formula & symmetry & system & method & remark & result & measured \\
\hline
RbKLi2Se2 & P4mm & -3% biaxial strain in the (110) plane & DFT (PBEsol) & - & energy difference ΔE with respect to the unstrained lattice 8.973 meV/atom; average in-plane stress (tensile positive) -1.989 GPa & - \\
HfAuGa & F$\bar{4}$3m, no. 216 & - & PET-OMAD-S (machine-learned potential) & without LO-TO splitting & highest phonon wavenumber at q = 0 (without LO–TO splitting) 175 cm⁻¹ & - \\
Ga$_3$PAsSb & Cm, no. 8 & - & DFT (LDA) & doubtful: it includes the strain energy of another functional's geometry & formation enthalpy -0.25 eV atom⁻¹ & - \\
hexagonal magnesium diboride & - & - & DFT (r2SCAN) & - & calculated density 2.662 g/cm3; average nearest-neighbor distance ⟨d$_{NN}$⟩ 2.012 angstrom; cell length a 3.066 angstrom; c 3.518 angstrom; Mg–neighbour distance averaged over the 12 closest atoms 2.496 angstrom & density 2.57 g/cm³, a = 3.085, c = 3.522 Å (hexagonal AlB2-type, 300 K, single-crystal x-ray diffraction) \\
VCo$_3$Al$_2$ & P4/mmm, no. 123 & on the lattice of ZrCo3Al2 & DFT (r2SCAN) & without LO-TO splitting & highest phonon wavenumber at q = 0 (without LO–TO splitting) 294 cm⁻¹ & - \\
CaMgSi & P4/nmm & - & DFT (PBEsol) & - & volume per atom 22.8 Å^3/atom & CaMgSi (Pnma): volume 22.68 Å³/atom (100 K, diffraction) \\
Rb$_4$Li$_4$TeSe$_3$ & I4mm, no. 107 & - & DFT (r2SCAN) & - & calculated band gap 2.87 eV & - \\
Sr₂AsBr & R-3m & - & WC & - & volume per atom 32.1 Å^3/atom & - \\
InGaAlN3 & P3m1 & -1% biaxial strain in the (11-20) plane & hybrid DFT (HSE06) & - & calculated lowest direct bandgap 1.996 eV & - \\
CoPt$_2$Ni & P4/mmm, no. 123 & - & MACE-MPA-0 (machine-learned potential) & without LO-TO splitting & highest phonon wavenumber at q = 0 (without LO–TO splitting) 211 cm⁻¹ & - \\
CdZnGeSe$_4$ & I$\bar{4}$, no. 82 & -1.2% uniaxial strain along [100] & DFT (PBEsol) & - & energy difference ΔE with respect to the unstrained lattice 0.321 meV/atom; stress along the uniaxial loading direction (positive for tension) -0.339 GPa & - \\
TiSi3C4 & Pmm2 & - & MS1 & - & average electron effective mass 0.49 mₑ & - \\
Be$_2$Hg$_2$ZnS$_5$ & I$\bar{4}$m2, no. 119 & -3.6% uniaxial strain along [110] & DFT (PBEsol) & - & volume per atom 18.9 Å^3/atom & - \\
magnesium metasilicate & Ibam, no. 72 & +2.25% shear strain between [001] and [010] & evGW0@r2SCAN & - & calculated band gap 7.59 eV & unstrained MgSiO3 (enstatite, Pbca): band gap 8.8 eV (300 K, normal-incidence specular reflectance) \\
beta-CuCNS & P6$_3$mc, no. 186 & +1% biaxial strain in the (10-10) plane & DFT (r2SCAN) & without LO-TO splitting & highest phonon wavenumber at q = 0 (without LO–TO splitting) 2196 cm⁻¹ & unstrained CuCNS (3-layer polytype, R3m): highest zone-centre phonon 2173 cm⁻¹ (powder, Raman) \\
Zr$_4$WCr & P4/mmm, no. 123 & - & BLYP & - & calculated band gap 0.00 eV & - \\